Calculated properties

Kr [Im-3m, cubic] | MACE-MPA-0+D3(BJ) (machine-learned potential) | bulk elastic modulus 2 GPa [expt.: Kr (fcc, Fm-3m): bulk modulus 3.5 GPa (0 K, adiabatic)]
C11H7N [P2_1, monoclinic], +2.25% biaxial strain in the (001) plane | HSE06+D3(BJ) | calculated electronic band gap 3.42 eV
Ni-Ir compound NiIr5 [Cmmm, orthorhombic] | WC | calculated electronic band gap 0.00 eV
Ni-Pt-Al compound Ni2PtAl3 [P3m1, trigonal], -1% biaxial strain in the (10-10) plane | rVV10 | density of states within about 0.2 eV of the Fermi energy 0.522 states/eV per atom | strain energy 1.940 meV/atom | average in-plane stress (σxx + σyy)/2 (tensile > 0) -2.375 GPa
Cs2TlPO4 [Imm2, orthorhombic] | PBEsol | median optical transition energy E_med 9.184 eV
ZrNb2Si3Ge3 [C2] | SevenNet-l3i5 (machine-learned potential) | cell volume per atom 16.2 A^3/atom
HgMg4S3Se2 [Imm2, orthorhombic] | HSE06 | calculated electronic band gap 2.81 eV
Ca-Nb-Au compound Ca3NbAu4 [P4/mmm, tetragonal] | HSE06 | cell volume per atom 22.1 A^3/atom
Pt-In compound Pt3In [I4/mmm, tetragonal] | r2SCAN | cell volume per atom 16.3 A^3/atom [expt.: Pt3In (Pm-3m): volume 15.86 Å³/atom (diffraction)]
Sc-Mn compound ScMn2 [Fd-3m, cubic] | vdW-DF-cx (remark: doubtful) | net magnetization 0.12 μB/atom
Ta2WFe [P4/mmm], spins ferromagnetic | r2SCAN | density of states within about 0.4 eV of the Fermi energy 0.657 states/eV per atom | spin polarisation near the Fermi level 22.04 % | maximum spin magnetic moment on a single atom 1.679 Bohr magnetons
Sr4In2Zn6Sn3Ge5 [Fmm2, orthorhombic], +0.75% biaxial strain in the (001) plane | r²SCAN+rVV10 | density of states within about 0.4 eV of the Fermi energy 0.181 states/eV per atom | strain energy 1.032 meV/atom | average in-plane stress (σxx + σyy)/2 (tensile > 0) 0.914 GPa
C3H6N10Te3 [P1, triclinic], at 2 GPa | TASK | calculated electronic band gap 0.00 eV
Fe4STe3 [P4mm, tetragonal] | LDA | density of states within about 0.2 eV of the Fermi energy 0.858 states/eV per atom | spin polarisation near the Fermi level 1.94 % | maximum spin magnetic moment on a single atom 1.973 Bohr magnetons
Cr-Sn compound Cr3Sn [Pm-3n, cubic] | LAK | formation energy 0.78 eV/atom
In6WO12 (indium tungsten oxide) [R-3, rhombohedral], +1.5% biaxial strain in the (11-20) plane, other dimensions held | PET-MAD-S 1.6 (machine-learned potential) | strain energy 6.489 meV/atom | average in-plane stress (σxx + σyy)/2 (tensile > 0) 5.434 GPa